Calculated properties

[DD-RSH-CAM] alpha-aluminium fluoride: theoretical band gap = 15.49 eV [measured: band gap = 11.0 eV (approximate value)]
[DFT-HSE06] PtC₂O₂Cl₂ (Pma2): theoretical band gap = 3.46 eV
[DFT-HSE06] Ca₃GeO (Pnma): theoretical band gap = 0.68 eV [measured: Ca3GeO (Imma): optical gap = 0.8 eV (from a Tauc plot for a direct gap, at room temperature, by diffuse reflectance, on a pressed powder)]
[DFT-HSE06] FeAl2N3 (I-4m2): theoretical band gap = 2.90 eV
[HSE06+D3] MgLiBN₂ (I4̄m2): theoretical band gap = 3.93 eV
[DFT-HSE06] Mg₆TlNaSe₂S₆ (Fm3̄m): theoretical band gap = 1.82 eV
[DFT-r2SCAN] GaS (P2/m): theoretical band gap = 2.02 eV [measured: GaS (P63/mmc): band gap = 2.5 eV]
[DFT-HSE06] Al₃Ga₄Ge₁₄P₇ (Pmm2): theoretical band gap = 0.97 eV
[DFT-HSE06] CeBaAsP (F4̄3m): theoretical band gap = 0.95 eV
[DFT-HSE06] Sn₂TeSe (P2₁/c): theoretical band gap = 0.92 eV
[DFT-HSE06] beta-diindium triselenide: theoretical band gap = 0.59 eV [measured: band gap = 1.31 eV (β)]
[DFT-HSE06] SnGa₂ZnN₄ (I4̄): theoretical band gap = 1.95 eV
[DFT-r2SCAN] Ru2ZrSi (Fm-3m): theoretical band gap = 0.41 eV
[DFT-r2SCAN] NaCaTi3NbV2Co6Sb8 (Pm): theoretical band gap = 0.22 eV
[an optimally tuned hybrid with spin-orbit coupling] wurtzite zinc(II) oxide: theoretical band gap = 3.22 eV [measured: band gap = 3.37 eV (300 K)]
[DFT-HSE06] NbKS₂ (P6̄m2): theoretical band gap = 1.36 eV